{"compound": "Sr2Ge", "space_group": "Fm-3m", "method": "HSE06", "calculated smallest direct gap [eV]": 0.766}
{"compound": "GeS2", "space_group": "Pna2_1", "method": "r2SCAN", "volume [Å³/atom]": 24, "experimental value": "GeS2 (I-42d): volume = 22.88 Å³/atom (diffraction)"}
{"compound": "Y2Cu2In", "space_group": "Immm", "method": "r2SCAN", "density [g/cm³]": 6.602, "mean distance to the nearest neighbour [Å]": 2.716, "lattice constant a [Å]": 4.347, "lattice constant b [Å]": 5.800, "lattice constant c [Å]": 8.375, "mean distance from the Cu site to its 10 nearest neighbours [Å]": 2.938}
{"compound": "Ba2CoGa", "space_group": "R3m", "method": "r2SCAN", "density [g/cm³]": 4.703, "mean distance to the nearest neighbour [Å]": 2.894, "lattice constant a [Å]": 4.290, "lattice constant c [Å]": 26.80, "mean distance from the Co site to its 3 nearest neighbours [Å]": 2.477}
{"compound": "ordered HfPTe0.5Se0.5", "space_group": "Imm2", "method": "r2SCAN", "remark": "without LO-TO splitting", "highest zone-center phonon [cm-1]": 319}
{"compound": "ordered Sc0.5In0.25Ga0.25N", "space_group": "Cmmm", "system": "(100) plane strained biaxially by +3.6%", "method": "r2SCAN", "lattice constant a [Å]": 6.246, "lattice constant b [Å]": 9.414, "lattice constant c [Å]": 3.263, "density [g/cm³]": 5.721, "mean distance to the nearest neighbour [Å]": 2.233, "shortest distance from Sc to its first shell of neighbours [Å]": 2.259}
{"compound": "Mg2LaInSi", "space_group": "I4mm", "method": "optB88-vdW", "formation energy [eV/atom]": -0.4}
{"compound": "GaAlNAs", "space_group": "P-4m2", "method": "vdW-DF3-opt1", "formation energy [eV/atom]": -0.5}
{"compound": "YScAl2N4", "space_group": "R3m", "method": "mBJ", "electron effective mass [m_e]": 0.44}
{"compound": "MoSiGe", "space_group": "P3_212", "method": "optB88-vdW", "volume [Å³/atom]": 15}
{"compound": "Cs3KH3Br", "space_group": "Pmmm", "method": "r2SCAN", "calculated band gap [eV]": 3.0}
{"compound": "MnPSe", "space_group": "Pmn2_1", "method": "HISS", "volume [Å³/atom]": 14}
{"compound": "NbVFe", "space_group": "Imma", "system": "(010) plane strained biaxially by +2.4%", "method": "PBEsol", "magnetic moment [μB/atom]": 0.3}
{"compound": "Pb2GeSn", "space_group": "P3m1", "method": "PET-OMAD-S (machine-learned potential)", "formation energy [eV/atom]": 0.2}
{"compound": "IrCuAl4", "space_group": "C2/m", "method": "MACE-MPA-0 (machine-learned potential)", "remark": "without LO-TO splitting", "highest zone-center phonon [cm-1]": 375}
{"compound": "CdSeO4", "space_group": "Pmn21", "method": "r2SCAN", "volume [Å³/atom]": 14}
{"compound": "chalcostibite CuSbS2", "system": "-2.4% uniaxial deformation along [010]", "method": "HSE06", "longest distance from Cu to its first shell of neighbours [Å]": 2.327, "mean transverse strain [%]": 0.706}
{"compound": "CdTiWO6", "space_group": "P312", "method": "r2SCAN", "lowest optical phonon at the zone centre (negative if imaginary) [cm⁻¹]": -109.3}
{"compound": "Ca3ZnAl3Ga2", "space_group": "P-62m", "method": "r2SCAN", "volume [Å³/atom]": 21}
{"compound": "Sr4ZnAu", "space_group": "P4/mmm", "method": "r2SCAN", "density [g/cm³]": 4.440, "mean distance to the nearest neighbour [Å]": 3.334, "lattice constant a [Å]": 5.461, "lattice constant c [Å]": 7.687, "mean distance from the Zn site to its 8 nearest neighbours [Å]": 3.347}
{"compound": "BaZnAsH", "space_group": "P3m1", "method": "MACE-MPA-0+D3(BJ) (machine-learned potential)", "lowest optical phonon at the zone centre (negative if imaginary) [cm⁻¹]": 105.0}
{"compound": "half-Heusler LuNiSb", "space_group": "F-43m", "method": "r2SCAN", "volume [Å³/atom]": 20, "experimental value": "volume = 20.04 Å³/atom (diffraction)"}
{"compound": "InVO2", "space_group": "R-3m", "method": "HSE06", "lowest optical phonon at the zone centre (negative if imaginary) [cm⁻¹]": 68.79}
{"compound": "Y2OH4", "space_group": "R-3m", "method": "HSE06", "calculated band gap [eV]": 1.8}
{"compound": "Pb3HgSe2Te2", "space_group": "P3m1", "method": "r2SCAN", "electron effective mass [m_e]": 0.13}
{"compound": "ordered Ta2W0.5Mo0.5Ru", "space_group": "Amm2", "method": "PBEsol", "lowest optical phonon at the zone centre (negative if imaginary) [cm⁻¹]": 106.0, "electron-phonon coupling constant λ": 0.199, "electrons' mean free path at 300 K [nm]": 17.63}
{"compound": "Ti3CuRh2", "space_group": "P4/mmm", "method": "PBEsol", "volume [Å³/atom]": 14}
{"compound": "PdGa", "space_group": "Pm-3m", "method": "r2SCAN", "remark": "without LO-TO splitting", "highest zone-center phonon [cm-1]": 149}
{"compound": "Ga3P2As", "space_group": "P-4m2", "method": "AM05", "remark": "doubtful: it includes the strain energy of another functional's geometry", "formation energy [eV/atom]": -0.4}
{"compound": "YCuOSe", "space_group": "P4/nmm", "system": "at 5 GPa", "method": "AM05", "lowest optical phonon at the zone centre (negative if imaginary) [cm⁻¹]": 74.83}
{"compound": "CaPN", "space_group": "P2_1/m", "method": "PET-OMAD-S (machine-learned potential)", "shear modulus (Hill average) [GPa]": 43.39, "Young's modulus (Hill average) [GPa]": 108.8, "Poisson's ratio (Hill average)": 0.253, "longitudinal speed of sound in a polycrystal [km/s]": 6.741, "transverse speed of sound in a polycrystal [km/s]": 3.874, "elastic Debye temperature [K]": 505.4}
{"compound": "Rb2TaSCl5", "space_group": "I4mm", "method": "N12", "remark": "doubtful: it includes the strain energy of another functional's geometry", "formation energy [eV/atom]": -1.5}